DFT results

When yttrium orthoniobate (YNbO4) [No. 13] is calculated with SevenNet-0+D3(BJ) (machine-learned potential), the volume per atom is 12 Å^3/atom. Experimentally, YNbO4 (C2/c) has a volume of 12.22 Å³/atom (diffraction).
When NbWSi4 [P21/m] is calculated with PET-MAD-S 1.6 (machine-learned potential), the volume per atom is 14 Å^3/atom.